First-principles data

* hcp Pt (space group P63/mmc): GGA-PBEsol (remark: without LO-TO splitting) highest zone-center phonon frequency 184 cm⁻¹
* Ge4SSe3 (space group Pm), (001)-plane biaxial strain: +0.5%: rev-vdW-DF2 longest distance from Ge to its first shell of neighbours 2.606 Å, strain normal to the (001) plane -0.192 %
* Ge2InSbTe5 (space group R3m): MACE-MPA-0 (machine-learned potential) (remark: doubtful: it includes the strain energy of another functional's geometry) formation energy -0.2 eV per atom
* CdF2 (space group P42/mnm): PET-OMAD-S (machine-learned potential) lowest optical phonon at the zone centre (negative if imaginary) -78.45 cm⁻¹
* Al6CuAg2NiCo2 (space group Pmm2): MACE-MPA-0 (machine-learned potential) (remark: without LO-TO splitting) highest zone-center phonon frequency 344 cm⁻¹
* cubic Na3PS4, uniaxial [111] strain of +4.5%: r²SCAN calculated smallest direct gap 2.492 eV [measured: unstrained Na3PS4 (P-421c): band gap = 4.05 eV (powder, UV-vis diffuse reflectance)]
* PdReTe4 (space group P-3m1), at 3 GPa: LDA density of states within about 0.2 eV of the Fermi level 0.887 states/eV per atom
* rhombohedral Bi (space group R-3m): GGA-PBE (remark: doubtful) density of states within about 0.2 eV of the Fermi level 0.078 states/eV per atom, Drude plasma energy (along c) 1.844 eV, resistivity times mean free path, ρλ (mean over directions) 85.96 10⁻¹⁶ Ω m², resistivity times mean free path, ρλ (along c) 112.1 10⁻¹⁶ Ω m²
* MgPbSeTe (space group R3m): PET-OMat-S (machine-learned potential) lowest optical phonon at the zone centre (negative if imaginary) 58.77 cm⁻¹
* Nb2HfPb3O9 (space group Cmmm), (001)-plane biaxial strain: +2.4%: r²SCAN (remark: doubtful) energy relative to the unstrained cell 16.90 meV/atom
* HfSn2SiO8 (space group Cmmm), +1.5% biaxial strain in the (001) plane: GGA-PBEsol lowest optical phonon at the zone centre (negative if imaginary) 97.15 cm⁻¹, mean electronic relative permittivity 4.437, long-wavelength refractive index (mean over directions) 2.106
* BiV4NaO8 (space group R3m): SevenNet-0 (machine-learned potential) (remark: doubtful: it relaxed to a cell whose proportions differ from the given one's by over 8%) bulk modulus 131 GPa
* MnPbSe2 (space group I41/amd): HSE calculated band gap 1.0 eV
* Ba2LaNbO6 (space group C2/m), -1.2% biaxial strain in the (001) plane: GGA-PBEsol hole mass (harmonic mean over directions) 2.645 m_e, energy relative to the unstrained cell 2.435 meV/atom, mean in-plane stress, positive in tension -2.079 GPa
* Y2O3 (space group R-3c), (0001)-plane biaxial strain: +1.5%: GGA-PBE static dielectric constant 18 [measured: unstrained Y2O3 (Ia-3): static permittivity = 15 (approximate value)]
* WNbO4 (space group Cmmm), -2.4% uniaxial deformation along [100], cell otherwise fixed: GGA-PBE calculated band gap 0.0 eV
* Fe6CoNi5 (space group P4/mmm): GGA-PBE density of states within about 0.4 eV of the Fermi level 0.804 states/eV per atom, spin polarisation near the Fermi level -39.26 %, largest spin moment on one atom 2.656 μB
* Ga2PAs (space group P-4m2), lattice parameters set to In2PAs values: PBE+D3(BJ) calculated band gap 0.0 eV [measured: unstrained GaP0.5As0.5 (alloy, F-43m): band gap = 2.05 eV]
* Cd5ZnS6 (space group P3m1), -0.5% biaxial strain in the (0001) plane: GGA-PBEsol lattice constant a 4.038 Å, lattice constant c 20.08 Å, density 4.800 g/cm³, mean distance to the nearest neighbour 2.465 Å, shortest distance from S to its first shell of neighbours 2.321 Å, longest distance from S to its first shell of neighbours 2.522 Å
* Ba2SrTi3O9 (space group Amm2), -1.5% uniaxial strain along [100]: GGA-PBE volume 13 Å³ per atom
* AlBN2 (space group R3m): HSE06@PBE calculated smallest direct gap 5.384 eV
* RhRu3 (space group P-6m2), (0001)-plane biaxial strain: -1.5%: PET-MAD-S 1.6 (machine-learned potential) energy relative to the unstrained cell 11.07 meV/atom, mean in-plane stress, positive in tension -9.082 GPa
* Zn2Ga2InAlO8 (space group Pm): GGA-PBEsol volume 11 Å³ per atom
* TiN (space group P63/mmc), lattice parameters set to ZrN values: GGA-PBEsol mean distance to the nearest neighbour 2.278 Å, mean distance from the Ti site to its 6 nearest neighbours 2.278 Å